Computed values

* Fe3Sn [P6_3/mmc], +0.5% uniaxial strain along [1-100]: HSE06 magnetization M 2.10 μB per atom [experiment: Fe3Sn (P63/mmc): net moment 1.7 μB/atom (at 2 K, by SQUID magnetometry, on a single crystal)]
* Sc2Zn [I4/mmm]: PET-OMat-S (machine-learned potential) ΔH_f -0.23 eV/atom
* Fe2Co5Ni3 [P3m1], on the lattice of Ru2Co5Ni3: GGA-PBEsol N(E) within ~0.2 eV of E_F 1.053 states/eV per atom, spin polarisation near the Fermi level -66.24 %, largest atomic spin magnetic moment 2.434 Bohr magnetons
* Mg3HfRh8 [P3m1]: MACE-MPA-0 (machine-learned potential) ΔH_f -0.40 eV/atom
* NbRhAl5 [P4/mmm]: PET-OMAD-S (machine-learned potential) lowest zone-center optical phonon frequency (negative if imaginary) 138.3 cm-1
* RbZnCoH6 [P312]: r²SCAN bulk modulus B 41 GPa
* Sc6MoO12 [R-3]: GGA-PBEsol volume 11.1 A^3/atom
* cubic K2TeBr6, -2% uniaxial strain along [001]: MACE-MPA-0+D3(BJ) (machine-learned potential) volume 34.0 A^3/atom [experiment: unstrained K2TeBr6 (Fm-3m): volume 34.47 Å³/atom (diffraction)]
* Pd5Ag2Te [I4mm], +1.2% uniaxial strain along [001]: GGA-PBEsol volume 16.1 A^3/atom
* Cu2CoS3 [Pmmn]: PBEsol+DMFT largest long-lived d-shell local moment in the paramagnetic state 0.246 Bohr magnetons, maximum instantaneous local moment of a d shell 1.526 Bohr magnetons, m*/m_band 1.253
* Ag2CoNiAl4 [P4mm]: GGA-PBEsol bulk modulus B 135 GPa
* ErPt3 [Pm-3m]: r²SCAN mean Fermi velocity ⟨v_F⟩ 1.155 10⁵ m/s, spin polarisation near the Fermi level -74.86 %, largest atomic spin magnetic moment 2.859 Bohr magnetons
* ordered In0.75Al0.25Sb0.5As0.5 [P3m1]: PET-MAD-S 1.6 (machine-learned potential) C44 20.26 GPa, ν (Hill average) 0.294, calculated Vickers hardness (empirical relation) 3.689 GPa, longitudinal acoustic velocity (polycrystalline average) 3.992 km/s, transverse acoustic velocity v_T in polycrystalline form 2.156 km/s, Θ_D (elastic) 230.1 K
* LuNiPb [P6_3mc]: GGA-PBEsol N(E) within ~0.2 eV of E_F 0.699 states/eV per atom
* Au5Sn [C2/m]: OFR2 (remark: doubtful: it includes the strain energy of another functional's geometry) ΔH_f -0.01 eV/atom [experiment: Au5Sn (ζ′, hcp, R32): formation enthalpy -34.8 kJ/mol, or -0.0601 eV/atom]
* W2ZrPd4Ge2Si2 [Immm]: GGA-PBEsol volume 15.2 A^3/atom